DFT results

| Formula | Space group | System | Functional | Result | measured |
|---|---|---|---|---|---|
| monoclinic zinc metasilicate | C2/m, #12 | neutral H interstitial, 30-atom cell | PBE | maximum atomic displacement in the host lattice 0.225 Å | - |
| (010)-oriented orthorhombic ScNbSi2 surface | Pmc2_1, #26 | 15.6 Å film | PBE | workfunction 3.72 eV | - |
| WS2 | P63/mmc | sheet, 1 layer | MS2 | hole eff. mass (directional harmonic avg.) 0.420 m_e | - |
| GaNb4Se8 | F-43m | - | PBEsol | mean atomic volume 21.4 Å3/atom | volume 21.76 Å³/atom (diffraction) |
| (100)-oriented monoclinic CoCu4 surface | C2/m, #12 | 3.7 Å film | WC | workfunction 4.84 eV | - |
| (11-20)-oriented rhombohedral TiRh surface | R-3m, #166 | 7.3 Å film | AM05 | workfunction 3.36 eV | - |
| trigonal FeNiCu | P3m1, #156 | substitutional Mn impurity at the Fe site, 1 in 9 | PBEsol | substitution energy 0.27 eV | - |
| (010)-oriented monoclinic ordered Sn0.5Ge0.5O2 surface | P2_1/c, #14 | 4.7 Å film | HSE06@PBE | electron affinity χ 6.06 eV | - |